HSE06 predicts that SnRbAs (P6<sub>3</sub>mc, hexagonal) has a theoretical direct gap E<sub>g</sub>^dir of 0.78 eV. HSE06 predicts that SnIrHfNa (F-43m, cubic) has a theoretical direct gap E<sub>g</sub>^dir of 2.27 eV. r2SCAN gives TlLiK<sub>4</sub>O<sub>4</sub> (I222, orthorhombic) a theoretical direct gap E<sub>g</sub>^dir of 2.11 eV. r²SCAN+U predicts that Ga<sub>2</sub>O<sub>3</sub> (Pnma, orthorhombic) has a theoretical direct gap E<sub>g</sub>^dir of 2.57 eV. Experimentally, Ga2O3 (β, C2/m) has a smallest direct gap of 4.9 eV (ARPES). HSE06 gives SnCoCuS<sub>4</sub> (Imma, orthorhombic) a theoretical direct gap E<sub>g</sub>^dir of 1.40 eV. HSE06 predicts that SrMg2N2 (P-3m1) has a theoretical direct gap E<sub>g</sub>^dir of 2.95 eV, a theoretical density of 3.83 g/cm³ and a ΔE vs. competing phases of -22 meV atom⁻¹. HSE06 gives Ag<sub>2</sub>TlNaF<sub>6</sub> (P2<sub>1</sub>/c, monoclinic) a theoretical direct gap E<sub>g</sub>^dir of 2.69 eV. HSE06 gives defect chalcopyrite In<sub>2</sub>ZnTe<sub>4</sub> a theoretical direct gap E<sub>g</sub>^dir of 1.69 eV. In the lab, it shows a smallest direct gap of 1.87 eV (reflectivity). r²SCAN+rVV10 predicts that VAgF<sub>6</sub> (R-3, rhombohedral) has a theoretical direct gap E<sub>g</sub>^dir of 1.63 eV. HSEsol gives PbKCsCl<sub>6</sub> (F-43m, cubic) a theoretical direct gap E<sub>g</sub>^dir of 2.60 eV and a theoretical density of 3.63 g/cm³. r²SCAN+U+rVV10 gives PtMnI<sub>6</sub> (R-3, rhombohedral) a theoretical direct gap E<sub>g</sub>^dir of 0.69 eV. r²SCAN+rVV10 gives LuOCl (P4/nmm, tetragonal) a theoretical direct gap E<sub>g</sub>^dir of 5.49 eV. HSEsol predicts that chalcopyrite InCuTe<sub>2</sub> has a theoretical direct gap E<sub>g</sub>^dir of 1.05 eV, a theoretical density of 6.12 g/cm³ and a ΔE vs. competing phases of -65 meV atom⁻¹. As measured, it has a band gap of 1.06 eV and a density of 6.1 g/cm³ (chalcopyrite). HSE06 predicts that AlBi2O2F5 (C2/m) has a theoretical direct gap E<sub>g</sub>^dir of 4.71 eV and a theoretical band gap with SOC of 4.36 eV. r²SCAN+U gives NiNaBO<sub>3</sub> (C2/c, monoclinic) a theoretical direct gap E<sub>g</sub>^dir of 3.64 eV. HSE06 gives AcICl<sub>3</sub> (P2<sub>1</sub>/m, monoclinic) a theoretical direct gap E<sub>g</sub>^dir of 2.29 eV.